Computed values

compound; space group; system; lab value; method; remark; total magnetic moment per atom [μB/atom]
B19 TiAu; Pmma; -; -; LDA (VWN); doubtful: the result may owe much to the strain of another method's geometry; 0.23
Co5Cu; P-6m2; -; -; DFT (r2SCAN); -; 1.46
tetragonal EuFCl; P4/nmm; -; -; DFT-PBEsol; -; 2.33
tetragonal LaPrS2Cl2; P4mm; 1:1 superlattice; -; WC; -; 0.33
USbSe; P4/nmm; -; saturation moment per atom = 0.56 μB (5 K, spontaneous moment from easy-axis magnetisation); hybrid DFT (HSE06); -; 0.94
fct CoPt; -; -; net moment = 1.2 μB/atom; DFT (LDA); -; 1.05
orthorhombic CoNiCuAl3; Pmmm; 1:1 superlattice; -; SOGGA; -; 0.05
tetragonal Fe2Co4ZnSi; P4/nmm; 2:2 superlattice; -; DFT-PBEsol; -; 1.25
ferrous chloride (FeCl2); -; ultrathin sheet, 180°-twisted bilayer, Cl-on-Cl stacking; -; r²SCAN+rVV10; -; 1.33
monoclinic IrFe2Co2Ni; P2; 1:1 superlattice; -; DFT (r2SCAN); -; 1.73
orthorhombic FeNiZn4CdAg; Pmmm; 1:1 superlattice; -; DFT (LDA); doubtful; 0.25
tetragonal V2FeRu; P4/mmm; 1:1 superlattice; -; PBEsol+SOC; -; 0.35